## hexagonal AuGaSSe [P6<sub>3</sub>mc], at the lattice parameters of InGaSSe
r2SCAN+D3(BJ) results
⟨d<sub>NN</sub>⟩: 2.439 angstrom
⟨d⟩ from the Au site to its 4 NNs: 2.479 angstrom

## tetragonal Rh<sub>3</sub>Pt<sub>3</sub>Au<sub>2</sub>Zn<sub>4</sub> [I4/mmm], [001] axis strained uniaxially by -0.8%
PBEsol results
average volume per atom: 14 Å³ per atom

## hexagonal TiCoSi [P-62m]
OFR2 results
DOS within ~0.2 eV of E<sub>F</sub>: 0.684 states/eV per atom

## rock-salt YSb
r2SCAN results
average volume per atom: 30 Å³ per atom
experiment: volume = 29.28 Å³/atom (diffraction)